First-principles data

Calculations on trigonal SiGe (P-3m1) with Tersoff (force field) yield a single-crystal elastic constant C44 of 49.71 GPa. With PET-OMat-S (machine-learned potential), we obtain for tetragonal AuNi6Al (P4/mmm) a single-crystal elastic constant C44 of 101.7 GPa, a ν_VRH of 0.330, a polycrystalline P-wave velocity of 5.252 km s⁻¹, a transverse elastic wave velocity in the polycrystal of 2.648 km s⁻¹ and a θ_D from elastic constants of 387.2 K. With SevenNet-l3i5 (machine-learned potential), we obtain for tetragonal CoCuAl2 (P4/mmm) (remark: doubtful: it relaxed to a cell whose proportions differ from the given one's by over 8%) a single-crystal elastic constant C44 of 71.59 GPa. Calculations on Ta3W2C5 (R-3m) with PET-OMat-S (machine-learned potential) yield a single-crystal elastic constant C44 of 185.7 GPa, a ν_VRH of 0.286, a polycrystalline P-wave velocity of 6.118 km s⁻¹, a transverse elastic wave velocity in the polycrystal of 3.348 km s⁻¹ and a θ_D from elastic constants of 500.8 K. Calculations on trigonal Ta3VC2N2 (P3m1) with PET-OMAD-S (machine-learned potential) yield a single-crystal elastic constant C44 of 155.1 GPa, a ν_VRH of 0.254, a polycrystalline P-wave velocity of 6.396 km s⁻¹, a transverse elastic wave velocity in the polycrystal of 3.675 km s⁻¹ and a θ_D from elastic constants of 556.3 K. With MACE-MPA-0 (machine-learned potential), we obtain for trigonal Zr3Ta3Al2C4 (P3m1) a single-crystal elastic constant C44 of 113.6 GPa, a ν_VRH of 0.254, a polycrystalline P-wave velocity of 6.239 km s⁻¹, a transverse elastic wave velocity in the polycrystal of 3.584 km s⁻¹ and a θ_D from elastic constants of 486.9 K. With MACE-MPA-0 (machine-learned potential), we obtain for tetragonal Pt2CoCu9 (P4/mmm) a single-crystal elastic constant C44 of 90.89 GPa. Calculations on rhombohedral BaBeTe2 (R-3m) with revPBE (remark: doubtful: the cell is unstable against strain in DFT) yield a single-crystal elastic constant C44 of 36.23 GPa. Calculations on hexagonal RbBa2PCl2 (P-6m2) with PET-OMat-S (machine-learned potential) yield a single-crystal elastic constant C44 of 7.96 GPa. With PET-OMat-S (machine-learned potential), we obtain for SiO2 (R32) a single-crystal elastic constant C44 of 41.36 GPa, a ν_VRH of 0.313, a polycrystalline P-wave velocity of 7.080 km s⁻¹, a transverse elastic wave velocity in the polycrystal of 3.695 km s⁻¹ and a θ_D from elastic constants of 484.4 K. Experiment gives SiO2 (amorphous) a Poisson's ratio of 0.17 (glass), a transverse speed of sound of 3764 m/s, or 3.764 km/s (293 K, fused silica) and a Debye temperature of 494 K (from elastic constants, calculated from average sound velocity). Experiment gives SiO2 (amorphous, fused quartz) a longitudinal speed of sound of 5.96 km/s. Calculations on rhombohedral InGaS2 (R3m) with PET-OMAD-S+D3(BJ) (machine-learned potential) yield a single-crystal elastic constant C44 of 15.90 GPa. Calculations on cubic MgLu2Al (Fm-3m) with r²SCAN+rVV10 yield a single-crystal elastic constant C44 of 74.69 GPa, a ν_VRH of 0.224, a polycrystalline P-wave velocity of 4.070 km s⁻¹, a transverse elastic wave velocity in the polycrystal of 2.427 km s⁻¹ and a θ_D from elastic constants of 281.9 K. Calculations on tetragonal K3Re2OBr10 (I4/mmm) with MACE-MPA-0 (machine-learned potential) yield a single-crystal elastic constant C44 of 6.37 GPa. With SevenNet-0+D3(BJ) (machine-learned potential), we obtain for rhombohedral ScBiGa2O6 (R3) a single-crystal elastic constant C44 of 57.22 GPa, a ν_VRH of 0.311, a polycrystalline P-wave velocity of 5.648 km s⁻¹, a transverse elastic wave velocity in the polycrystal of 2.959 km s⁻¹ and a θ_D from elastic constants of 437.1 K. Calculations on tetragonal In2AlP3 (I-4m2) with GFN1-xTB (tight binding) yield a single-crystal elastic constant C44 of 35.60 GPa, a ν_VRH of 0.325, a Vickers hardness H_V from an empirical formula of 4.203 GPa, a polycrystalline P-wave velocity of 5.218 km s⁻¹, a transverse elastic wave velocity in the polycrystal of 2.658 km s⁻¹ and a θ_D from elastic constants of 305.1 K. With PBE+D3(BJ), we obtain for AgBiSbI (R3m) (remark: doubtful) a single-crystal elastic constant C44 of 8.22 GPa and a ν_VRH of 0.361. With SevenNet-l3i5 (machine-learned potential), we obtain for rhombohedral Fe4Co3 (R3) a single-crystal elastic constant C44 of 60.23 GPa, a ν_VRH of 0.384, a polycrystalline P-wave velocity of 6.503 km s⁻¹, a transverse elastic wave velocity in the polycrystal of 2.819 km s⁻¹ and a θ_D from elastic constants of 418.9 K. With DFT (PBEsol), we obtain for hexagonal indium mononitride (remark: doubtful) a single-crystal elastic constant C44 of 46.38 GPa, a ν_VRH of 0.328, a Vickers hardness H_V from an empirical formula of 7.906 GPa, a polycrystalline P-wave velocity of 5.449 km s⁻¹, a transverse elastic wave velocity in the polycrystal of 2.754 km s⁻¹ and a θ_D from elastic constants of 368.7 K. Experiment gives it a Vickers hardness of 11.2 GPa and a Debye temperature of 660 K (calorimetric, fit over narrow temperature range, heat capacity Debye fit). Experiment gives InN (P63mc) a C44 of 55 GPa (film, grazing-incidence inelastic x-ray scattering). With PET-MAD-S 1.6 (machine-learned potential), we obtain for rhombohedral HfTiN2 (R3m) a single-crystal elastic constant C44 of 72.34 GPa, a ν_VRH of 0.320, a polycrystalline P-wave velocity of 6.040 km s⁻¹, a transverse elastic wave velocity in the polycrystal of 3.111 km s⁻¹ and a θ_D from elastic constants of 437.6 K. Calculations on sellaite (magnesium difluoride) with MACE-MPA-0 (machine-learned potential) yield a single-crystal elastic constant C44 of 54.83 GPa. In experiments on it, the C44 is 55.2 GPa (single crystal, 298 K, ultrasonic pulse). With DFT (PBEsol), we obtain for rhombohedral In6AlP3Sb4 (R3m) (remark: doubtful) a single-crystal elastic constant C44 of 21.08 GPa, a ν_VRH of 0.320, a Vickers hardness H_V from an empirical formula of 3.190 GPa, a polycrystalline P-wave velocity of 3.931 km s⁻¹, a transverse elastic wave velocity in the polycrystal of 2.022 km s⁻¹ and a θ_D from elastic constants of 217.6 K. With MACE-MPA-0+D3(BJ) (machine-learned potential), we obtain for trigonal Cd2HgZn3S6 (P3m1) a single-crystal elastic constant C44 of 14.82 GPa, a ν_VRH of 0.364, a polycrystalline P-wave velocity of 4.239 km s⁻¹, a transverse elastic wave velocity in the polycrystal of 1.958 km s⁻¹ and a θ_D from elastic constants of 233.0 K. With PET-OMat-S (machine-learned potential), we obtain for rhombohedral Hf2CSi (R-3m) a single-crystal elastic constant C44 of 66.59 GPa, a ν_VRH of 0.315, a polycrystalline P-wave velocity of 4.874 km s⁻¹, a transverse elastic wave velocity in the polycrystal of 2.535 km s⁻¹ and a θ_D from elastic constants of 337.6 K. Calculations on Al3P2As (P3m1) with MACE-MPA-0 (machine-learned potential) yield a single-crystal elastic constant C44 of 36.34 GPa. With SevenNet-l3i5 (machine-learned potential), we obtain for SiSn (P63/mmc) a single-crystal elastic constant C44 of 30.13 GPa, a ν_VRH of 0.386, a polycrystalline P-wave velocity of 3.555 km s⁻¹, a transverse elastic wave velocity in the polycrystal of 1.534 km s⁻¹ and a θ_D from elastic constants of 181.2 K. Calculations on trigonal GaAlNP (P3m1) with PET-OMat-S (machine-learned potential) yield a single-crystal elastic constant C44 of 44.90 GPa, a ν_VRH of 0.280, a Vickers hardness H_V from an empirical formula of 7.777 GPa, a polycrystalline P-wave velocity of 6.767 km s⁻¹, a transverse elastic wave velocity in the polycrystal of 3.740 km s⁻¹ and a θ_D from elastic constants of 492.6 K. With PET-MAD-S 1.6 (machine-learned potential), we obtain for trigonal InGaAlP3 (P3m1) (in the unit cell of InGaAlAs3) a single-crystal elastic constant C44 of 34.39 GPa, a ν_VRH of 0.184, a polycrystalline P-wave velocity of 5.368 km s⁻¹, a transverse elastic wave velocity in the polycrystal of 3.341 km s⁻¹ and a θ_D from elastic constants of 376.6 K. With PET-OMat-S (machine-learned potential), we obtain for rhombohedral LuCoNiO4 (R3m) a single-crystal elastic constant C44 of 63.12 GPa. With GFN1-xTB (tight binding), we obtain for trigonal GaAlP2 (P3m1) a single-crystal elastic constant C44 of 29.25 GPa, a ν_VRH of 0.274, a Vickers hardness H_V from an empirical formula of 5.513 GPa, a polycrystalline P-wave velocity of 6.244 km s⁻¹, a transverse elastic wave velocity in the polycrystal of 3.487 km s⁻¹ and a θ_D from elastic constants of 412.9 K. With SevenNet-l3i5 (machine-learned potential), we obtain for RbKMg2F6 (P4/mmm) a single-crystal elastic constant C44 of 43.47 GPa, a ν_VRH of 0.236, a polycrystalline P-wave velocity of 5.870 km s⁻¹, a transverse elastic wave velocity in the polycrystal of 3.449 km s⁻¹ and a θ_D from elastic constants of 475.8 K. Calculations on trigonal CaCd2As2 (P-3m1) with PET-MAD-S 1.6 (machine-learned potential) yield a single-crystal elastic constant C44 of 25.80 GPa, a ν_VRH of 0.258, a polycrystalline P-wave velocity of 4.031 km s⁻¹, a transverse elastic wave velocity in the polycrystal of 2.303 km s⁻¹ and a θ_D from elastic constants of 263.4 K. With PBE+D3, we obtain for Ba2HgZnO4 (P4/mmm) a single-crystal elastic constant C44 of 3.14 GPa, a ν_VRH of 0.358, a polycrystalline P-wave velocity of 3.326 km s⁻¹, a transverse elastic wave velocity in the polycrystal of 1.564 km s⁻¹ and a θ_D from elastic constants of 196.8 K.